DFT (LDA) predicts that B2S3 (Cmc21) (+1% uniaxial strain along [100], other dimensions held) has a theoretical bandgap energy of 1.75 eV. Experimentally, unstrained B2S3 (phase not stated) has a band gap of 3.7 eV.
DFT-PBEsol predicts that Sc2GeSb (R-3m) has a lowest q = 0 optical phonon frequency ν_opt (minus sign if imaginary) of 127.8 1/cm.
DFT (LDA) gives ordered In₀.₇₅Ga₀.₂₅Sb (P4̄m2, tetragonal) a formation energy from the elements of -0.11 eV atom⁻¹.
DFT-PBEsol predicts that Ag₃Al (P6₃/mmc, hexagonal) has a volume of 16.2 Å3/atom.
PET-OMat-S (machine-learned potential) predicts that CdHg2ZnS4 (Cm) (-1.5% uniaxial strain along [100], other dimensions held) has a lowest q = 0 optical phonon frequency ν_opt (minus sign if imaginary) of 22.87 1/cm.
SCAN gives SrAgO₂ (Cmmm, orthorhombic) an average DOS within approximately ±0.2 eV of the Fermi level of 0.175 states/eV per atom.
PET-MAD-S 1.6 (machine-learned potential) gives CsTaF6 (Fm-3m) (remark: without LO-TO splitting) a maximum zone-center phonon frequency (no LO-TO splitting) of 681 1/cm.
DFT-HSE06 predicts that Ba₂ScBiO₆ (Fm3̄m, cubic) has a theoretical lowest direct bandgap of 3.483 eV.
DD-r2SCANH predicts that Cu₂CdSiS₂Te₂ (C2, monoclinic) (-2% uniaxial strain parallel to [001]) has a theoretical bandgap energy of 1.78 eV.
DFT-r2SCAN gives Au3In (Pmmn) (at 3 GPa) a lowest q = 0 optical phonon frequency ν_opt (minus sign if imaginary) of 44.69 1/cm.
MEAM (force field) predicts that MnNi₄ (I4/m, tetragonal) has an elastic modulus C44 of 101.6 GPa, a Voigt-Reuss-Hill Poisson ratio ν_VRH of 0.320, a polycrystalline longitudinal elastic wave velocity v_l of 5.762 km/s, a transverse acoustic velocity v_T in polycrystalline form of 2.967 km/s and an elastic Debye temperature θ_D of 441.7 K.
HSE06+D3 predicts that SrZnAsI (R-3m) has a theoretical density of 4.900 g/cm^3, a ⟨d_NN⟩ of 2.876 Å, an a-axis lattice constant of 4.326 Å, a unit-cell parameter c of 44.53 Å and a mean bond length between the Sr site and its 6 nearest neighbours of 3.182 Å.
DFT (LDA) predicts that Mg2AlNO2 (Cmc21) has a volume of 11.3 Å3/atom.
DFT (LDA) predicts that Li2O (P42/mnm) (+2% biaxial strain in the (001) plane) has a theoretical bandgap energy of 3.24 eV. In the lab, unstrained Li2O (Fm-3m) shows a band gap of 8.0 eV.
r2SCAN+rVV10 predicts that Zr4N (Cmmm) has a volume of 19.4 Å3/atom.
DFT-r2SCAN gives Ta3WMo2 (P4/mmm) an a-axis lattice constant of 3.218 Å, a unit-cell parameter c of 9.660 Å, a theoretical density of 15.25 g/cm^3 and a ⟨d_NN⟩ of 2.785 Å.